Simulation summary

r2SCAN meta-GGA gives trigonal zirconium nitride (Zr2N) (P-3m1, no. 164) a near-Fermi-level density of states (DOS, window half-width ≈ 0.2 eV) of 0.898 states/eV per atom and an average Fermi velocity of 2.741 10⁵ m/s.

Experiment gives CoFe0.5Al0.5 (Pm-3m) an ordered moment of 2.68 μB (film, 10 nm, for Fe, 300 K, XMCD sum rules). r2SCAN meta-GGA predicts that cubic Co-Fe-Al compound Co2FeAl (Fm-3m, no. 225) has a near-Fermi-level density of states (DOS, window half-width ≈ 0.4 eV) of 0.378 states/eV per atom, an electron spin polarization in an energy window around EF of -2.96 % and a largest single-site spin moment (m_max) of 2.947 Bohr magnetons.

DFT-LDA predicts that the (010) surface of Cu2CdGeSe4 (Pmn21) (13.7 Å film) has an E_vac − E_CBM of 4.76 eV.

r2SCAN meta-GGA gives the Cu_Mg defect in AlB2-type magnesium diboride (P6/mmm, no. 191) (x_Cu = 4.17%) (remark: doubtful: the k-mesh, or the interpolation on it, may be too coarse) a near-Fermi-level density of states (DOS, window half-width ≈ 0.4 eV) of 0.207 states/eV per atom.

DFT-LDA predicts that a (001)-oriented cubic IrPTe surface (P213, no. 198) (6.0 Å slab) has a calculated electronic band gap of 0.41 eV.

SevenNet-l3i5+D3(BJ) (machine-learned potential) predicts that MgZn5STe2Se3 (Pm) has a volume per atom of 24.5 Å³ per atom.

r2SCAN meta-GGA gives the V_N^0 defect in tetragonal hafnium zirconium nitride (Hf4ZrN4) (I4/m, no. 87) (36-atom cell, chemical potentials of the pure elements) (remark: doubtful) a ΔEf of 3.72 eV.

r2SCAN meta-GGA predicts that the (001) surface of La2Au4Ag3 (Fmmm) (14.5 Å film) has a ⟨dNN⟩ of 2.896 Å, a slab thickness d between the centres of the outermost atoms of 12.21 Å and a shortest interatomic contact of 2.751 Å.

GAM predicts that a (100)-cut slab of Ba-Pt-Zn compound BaPt2Zn4 (~8 Å thick, indexed on the ordered crystal's axes) has a work function Φ of 3.77 eV.

r2SCAN meta-GGA gives a (100)-oriented tetragonal SrRu2SiP surface (I4mm, no. 107) (8.2 Å slab) a ⟨dNN⟩ of 2.476 Å, a slab thickness d between the centres of the outermost atoms of 6.611 Å and a shortest interatomic contact of 2.259 Å.

r2SCAN+rVV10 predicts that the Se_Pb^0 defect in tetragonal Pb2SeTe (I41/amd, no. 141) (32-atom cell, chemical potentials of the pure elements) has a ΔEf of 2.31 eV.

r2SCAN meta-GGA predicts that tetragonal Ca4Mg4SiGe3 (I4mm, no. 107) (remark: doubtful) has a directional harmonic mean hole mass ⟨1/mh*⟩⁻¹ of 0.211 mₑ.